DFT results

Fe2CoNi4W (P4/mmm, no. 123), (2,2) superlattice by DFT-LDA (remark: doubtful: it includes the strain energy of another functional's geometry) => heat of formation -0.05 eV atom⁻¹
Cu2Al3 (P-3m1, no. 164) by OFR2 => average DOS within approximately ±0.4 eV of the Fermi level 0.251 states/eV per atom
FeNi4 (I4/m) by MEAM (force field) => elastic stiffness constant C44 114.5 GPa, ν_VRH 0.300, aggregate compressional wave velocity VP 5.824 km/s, polycrystalline shear wave velocity 3.115 km/s, Debye temperature from elastic constants 463.0 K
CePt4 (I4/mmm, no. 139) by DFT-LDA => average DOS within approximately ±0.4 eV of the Fermi level 1.701 states/eV per atom
zirconium digermanide (Cmcm, no. 63) by vdW-DF3-opt2 => average DOS within approximately ±0.4 eV of the Fermi level 0.296 states/eV per atom
CsCl-type TaW by TM => reflectivity at 589 nm 48.06 %, refractive index at 589 nm 2.837, extinction coefficient at 589 nm 2.670, refractive index at 193 nm 1.226, extinction coefficient at 193 nm 3.555
PdNi3 (P6_3/mmc, no. 194) by r2SCAN meta-GGA => net spin moment 0.63 μB/atom [lab value: Ni0.75Pd0.25 (alloy, Fm-3m): saturation moment per atom 0.59 μB]
CaUSi4 (Pmma, no. 51), (2,2) superlattice by r2SCAN meta-GGA (remark: not the ground state; doubtful: it relaxed to a cell whose proportions differ from the given one's by over 8%) => heat of formation -0.38 eV atom⁻¹
LiMgYAg (F-43m, no. 216), (1,1) superlattice by DFT-LDA (remark: doubtful: it includes the strain energy of another functional's geometry) => heat of formation -0.08 eV atom⁻¹
CrMnO4 (Cmcm, no. 63) by PBEsol+U (remark: not the ground state) => highest spin moment of any atom 4.412 μ_B
MoW (P4/mmm, no. 123), (3,3) superlattice by DFT (PBEsol) => average DOS within approximately ±0.4 eV of the Fermi level 0.586 states/eV per atom, ν_VRH 0.304, aggregate compressional wave velocity VP 5.688 km/s, polycrystalline shear wave velocity 3.018 km/s, Debye temperature from elastic constants 402.7 K
BaTiO3 (Amm2) by DFT-LDA => calculated VBM–CBM gap 2.01 eV [lab value: BaTiO3 (P4mm): band gap 3.3 eV (n-type)]
Ca2Al2Ga2SnGe (Cmmm, no. 65), (1,1) superlattice by WC => average DOS within approximately ±0.4 eV of the Fermi level 0.434 states/eV per atom
MgAlY6C2 (P4/mmm, no. 123), (2,2) superlattice by r2SCAN+D3(BJ)-ATM => atomic volume 23.9 Å³ per atom
BaCaO4 (Cmmm, no. 65), (1,1) superlattice by HSE06 hybrid DFT => calculated VBM–CBM gap 4.26 eV
B2 MgY (Pm-3m) by RPA@r2SCAN => heat of formation -0.17 eV atom⁻¹ [lab value: formation enthalpy -25.3 kJ/mol, or -0.131 eV per atom (by calorimetry)]
CdAlPd2 (Fm-3m, no. 225) by HSE06 hybrid DFT => calculated VBM–CBM gap 0.00 eV
Ti3Pt (Pm-3n) by vdW-DF3-opt1 => average DOS within approximately ±0.4 eV of the Fermi level 1.264 states/eV per atom
1T-NbS2 (P-3m1) by rVV10 => atomic volume 19.9 Å³ per atom
Ir3Rh3Sn2 (R-3m), 1 + 1 superlattice by r2SCAN meta-GGA => average DOS within approximately ±0.4 eV of the Fermi level 0.986 states/eV per atom
Ni2AlSiGe2 (P1, no. 1) by r2SCAN meta-GGA => average DOS within approximately ±0.4 eV of the Fermi level 0.225 states/eV per atom
Pd2CuNiIn4Bi2 (P3m1, no. 156), (2,2) superlattice by HSE06 hybrid DFT (remark: doubtful: it includes the strain energy of another functional's geometry) => heat of formation -0.24 eV atom⁻¹
MgPtAl (P6_3/mmc, no. 194) by HSE06 hybrid DFT => calculated VBM–CBM gap 0.00 eV
Sr2MgZnP2F2 (P-4m2, no. 115), (1,1) superlattice by HSE06 hybrid DFT => E_onset (α = 10 μm⁻¹) 3.767 eV, reflectivity at 589 nm 19.17 %, refractive index at 589 nm 2.558, extinction coefficient at 589 nm 0.000, refractive index at 193 nm 1.518, extinction coefficient at 193 nm 2.219